DFT results

We ran GGA-PBEsol on ThTcSi in P4/nmm and found that its electron-phonon resistivity at 300 K along the direction of highest conductivity is 43.61 μΩ-cm, its maximum-to-minimum directional resistivity ratio is 1.00, its Ziman resistivity ρe-ph at T = 77 K is 7.92 μΩ-cm, its phonon-limited TCR at 300 K is 0.36 % per K, its electron momentum relaxation time at 300 K (Drude model) is 8.5 fs and its Drude plasma frequency ωp from PBEsol is 3.63 eV. When TlCu2Se2 in I4/mmm is calculated with r2SCAN with the coupling to phonons, the Sommerfeld constant γ from r2SCAN is 6.55 mJ/(mol K²). When ScZr2Ga2 in P4/mbm is calculated with r²SCAN, the largest atomic magnetic moment is 0.24 Bohr magnetons, the magnetization is 0.12 T, the magnitude of the spin polarisation of the Fermi-level density of states is 48 % and the FM stabilisation energy against the most favourable competing order is 6 meV per magnetic atom. We ran r2SCAN, static, by perturbation theory on BaSnS2 in Cc and found that its static powder d_eff is 7.48 pm/V and its largest static nonlinear optical coefficient d for parallel polarisations is 15.36 pm/V. When B20 RuGe is calculated with r²SCAN, the calculated direct gap Eg^dir is 0.30 eV. In experiments on it, the band gap is 0.15 eV (B20 cubic, ceramic, electrical resistivity). When AuSb8 in P-1 (wavelength: 633, thickness: 10) is calculated with r²SCAN, the lowest plasma energy ħω_p over all polarisations is 2.02 eV, the ratio of the two largest principal plasma energies (smaller/larger) is 0.45, the reflectivity at 633 nm is 70 %, the Q_LSP (−ε′/ε″) at 633 nm is 0.15, the perceptual lightness L* is 88 and the a* (CIE 1976 L*a*b*) is 0.00. We ran GGA-PBEsol on SrLa3Cd2 in P4/mmm and found that its calculated Eg is 0.0 eV. We ran r2SCAN+rVV10 on WMoO6 in P2_1 and found that its static dielectric constant ε0 is 33. We ran r²SCAN on Pb3Se2Br2 in R-3m and found that its clamped-ion permittivity ε∞ computed with the r2SCAN functional is 9.06. We ran r²SCAN on TlBa2AgTe4 in I-42m and found that its atomic volume is 34 Å^3/atom. We ran HSE on rubidium hexafluoronickelate(IV) in Fm-3m and found that its calculated Eg is 4.7 eV. When Tb2MnN3 in Immm is calculated with r²SCAN, the atomic volume is 13 Å^3/atom.